1. ordered BaSe0.5S0.5 (space group No. 123), under biaxial strain of +3.6% in the (001) plane: DFT (PBEsol) atomic volume 35.8 Å^3/atom
2. calcium titanate (space group No. 140), constrained to the SrTiO3 lattice: DFT (PBE) orientationally averaged electronic relative permittivity εr,∞ 6.461, mean long-wavelength refractive index 2.542, linear birefringence (e-ray index minus o-ray index) 0.031; vs experimental value: unstrained CaTiO3 (Pnma): electronic permittivity = 6 (300 K); unstrained CaTiO3 (perovskite, Pnma): refractive index = 2.38 (at 589 nm, single value), size of the birefringence = 0.017 (at 589 nm)
3. SiAs2O7 (space group No. 176): DFT (PBE) static dielectric constant κ 9.2
4. Cs2Ba2Cl3I3 (space group Pmmm), on the lattice of Cs2Pb2Cl3I3: HSE06@PBE calculated direct gap Eg,dir 4.629 eV
5. stishovite (silica), shear strain of +6.75% between the [001] and [110] directions: GW (G0W0 from LDA) calculated direct gap Eg,dir 8.137 eV; vs experimental value: unstrained SiO2 (P42/mnm): optical gap = 8.75 eV (single crystal, 290 K, optical absorption threshold)
6. Hf5TiN6 (space group No. 164): WC DOS near EF (about ±0.4 eV) 0.318 states/eV per atom
7. GeSSe (space group P3m1): rev-vdW-DF2 minimum optical phonon frequency ω_min at the Γ point (imaginary modes negative) 133.0 cm^-1
8. SnSb2Te4, 2D sheet: DFT (PBEsol) CBM depth below vacuum 4.45 eV
9. RuCoIr2Si8 (space group No. 10): revPBE DOS near EF (about ±0.4 eV) 0.407 states/eV per atom
10. Ca2ZnO2Cl2 (space group I4/mmm), at 10 GPa: PBEsol+D3 mh* (harmonic average over directions) 0.675 mₑ
11. CoCu2 (space group No. 139), under biaxial strain of +2% in the (110) plane: WC net magnetic moment μ 0.53 Bohr magnetons per atom
12. BaSrTi2O6 (space group Cm), -0.5% uniaxial strain along [100]: rigid-ion Morse (force field) (remark: doubtful) atomic volume 12.4 Å^3/atom
13. La2WO6 (space group P212121), +1% uniaxial strain along [010]: r2SCAN meta-GGA calculated electronic band gap 3.75 eV
14. FePd6Au (space group No. 123): revTPSS net magnetic moment μ 0.63 Bohr magnetons per atom
15. BiSbTe3, 2D sheet: DFT (PBE) CBM depth below vacuum 4.31 eV
16. WPtS4 (space group No. 187), under biaxial strain of +2% in the (0001) plane: PBE+D3(BJ) atomic volume 18.5 Å^3/atom
17. Ba2TiTaO6 (space group P4/mmm): rSCAN DOS near EF (about ±0.2 eV) 0.226 states/eV per atom
18. Fe2Pt2Ni (space group I4mm): vdW-DF-cx calculated electronic band gap 0.00 eV
19. CuInCl4 (space group No. 12): PBE+D3(BJ) density ρ 3.852 g cm⁻³, average nearest-neighbor distance 2.527 Å, a-axis lattice constant 11.80 Å, lattice parameter b 3.719 Å, unit-cell edge length c 6.387 Å, β (conventional cell) 99.94 deg
20. Fe4As2O9 (space group P21/c): PBE+U net magnetic moment μ 0.00 Bohr magnetons per atom
21. Ca3Zn4As4 (space group No. 71): DFT (PBEsol) a-axis lattice constant 3.998 Å, lattice parameter b 8.202 Å, unit-cell edge length c 13.37 Å, density ρ 5.161 g cm⁻³, average nearest-neighbor distance 2.654 Å, shortest As–neighbor distance in the first coordination shell 2.496 Å
22. TiB (space group Pnma): DFT-LDA DOS near EF (about ±0.2 eV) 0.509 states/eV per atom
23. SrHfNi4Si4 (space group No. 12): MACE-MPA-0 (machine-learned potential) (remark: without LO-TO splitting) maximum zone-center phonon frequency (no LO-TO splitting) 376 cm^-1
24. ordered Mg0.25Zn0.75O (space group No. 6): DFT (PBEsol) atomic volume 11.9 Å^3/atom
25. rock-salt strontium telluride, +1.2% uniaxial strain parallel to [001]: DFT (PBE) static dielectric constant κ 12.1
26. ThAu (space group No. 63): rVV10+SOC (remark: doubtful: it includes the strain energy of another functional's geometry) formation energy per atom -0.67 eV atom⁻¹
27. niobium diselenide, 2D sheet: CHGNet 0.3.0 (machine-learned potential) mean in-plane stiffness (2D Young's modulus) 30.94 N/m
28. TaNb3Se8 (space group C2/m), at 5 GPa: DFT (PBEsol) calculated electronic band gap 0.00 eV
29. WTe2, sheet, +1.6% uniaxial strain in its plane, at right angles to a shortest lattice vector, other dimensions held: DFT (PBEsol) CBM depth below vacuum 3.66 eV
30. ordered Mg0.5Zn0.5O (space group No. 123), ε_biax = -2.25% in the (100) plane, all other strains zero: DFT (PBE) calculated direct gap Eg,dir 2.887 eV; vs experimental value: Mg0.5Zn0.5O (alloy, P63mc): band gap = 4.5 eV (film)
31. LuScO2I2 (space group No. 99): DFT-LDA (remark: doubtful: it includes the strain energy of another functional's geometry) formation energy per atom -2.98 eV atom⁻¹
32. SnTiMoTe6 (space group No. 8): DFT-LDA formation energy per atom -0.30 eV atom⁻¹